Cu2CdGeSe2Te2 [C2]
functional: SevenNet-l3i5 (machine-learned potential)
volume per atom: 26.5 Å3/atom

orthorhombic RuNb₅ [Cmmm]
functional: SG4
volume per atom: 16.7 Å3/atom

monoclinic Hf₃S₄Se₂ [Cm]
functional: HSE06+D3(BJ)
volume per atom: 22.1 Å3/atom

Ta2V3Fe [R-3m]
functional: PET-OMat-S (machine-learned potential)
volume per atom: 14.6 Å3/atom

monoclinic Al₂SSe₂ [Cc], +2% biaxial strain parallel to (010)
functional: PET-MAD-S 1.6 (machine-learned potential)
volume per atom: 25.0 Å3/atom

tetragonal Al₆CuRh [P4/mmm]
functional: MACE-MPA-0 (machine-learned potential)
volume per atom: 14.6 Å3/atom

Pb2SiGe3 [Cm], at 6 GPa
functional: HSE06
volume per atom: 25.2 Å3/atom

orthorhombic Ru₄Nb₃TaLa₂ [C222]
functional: PET-OMat-S (machine-learned potential)
volume per atom: 21.2 Å3/atom

TiSi2-type TiGe₂
functional: LDA
volume per atom: 15.1 Å3/atom
experiment: volume 15.97 Å³/atom (diffraction)

TlAuI2 [C2/m], -1% uniaxial strain along [001]
functional: PBEsol
volume per atom: 38.9 Å3/atom

tetragonal VTi₂Si₂ [P4/mbm], uniaxially strained by +0.5% along [110]
functional: MACE-MPA-0 (machine-learned potential)
volume per atom: 14.7 Å3/atom

Ca4Bi2O [I4/mmm]
functional: PBEsol
volume per atom: 25.8 Å3/atom